HgZnS2 (I-42d) by HSE06 -> calculated band gap 1.62 eV
NdCu4Si2 (Cmmm) by r²SCAN -> shear modulus 69 GPa, Young's modulus 175 GPa
AgZnGaTe3 (C2221, no. 20) by G0W0 from r2SCAN (with r2SCAN's spin-orbit coupling added) -> calculated least direct gap by G0W0 with spin-orbit coupling 1.35 eV, calculated excess of the least direct gap over the band gap by G0W0 with spin-orbit coupling 0.00 eV
(1 0 0) Na7Sr8Mn8CuH48 surface (Imm2, no. 44) by r²SCAN -> surface energy 0.45 J/m²
Y2Cu2Ag (Cmmm, no. 65) by r²SCAN -> net moment 0.00 μB per atom
Fe3Co5 (Cmmm, no. 65) by r²SCAN -> volume 11.3 Å³ per atom
monazite-type SrSeO4 by HSE06 -> calculated least direct gap 5.98 eV
FeVO4-II by r²SCAN -> bulk modulus 100 GPa [measured: FeVO4 (P2/c): bulk modulus = 174 GPa (high-pressure powder XRD)]
In2TiO5 (Pnma, no. 62) by r²SCAN -> volume 11.9 Å³ per atom
Cd2BeTe3 (Cmc21, no. 36) by r2SCAN+rVV10 -> density 5.71 g/cm³, energy above competing phases 13 meV/atom, cohesive energy 2.83 eV/atom
K2CdSnO4 (Pmn21, no. 31) by r²SCAN -> electronic permittivity by r2SCAN 3.14
Cs3SbSe3 (P213) by HSE06 -> calculated least direct gap 3.09 eV, calculated band gap with spin-orbit coupling 3.00 eV